Computed values

With MACE-MPA-0 (machine-learned potential), we obtain for fluorite-type nickel disilicide ((001) plane strained biaxially by +2.4%) a V/N of 13.7 Å^3/atom. When unstrained NiSi2 (Fm-3m) is measured, the volume is 13.17 Å³/atom (diffraction).

With vdW-DF-C09, we obtain for HgCuAs in P4/nmm (at 3 GPa) a V/N of 17.3 Å^3/atom.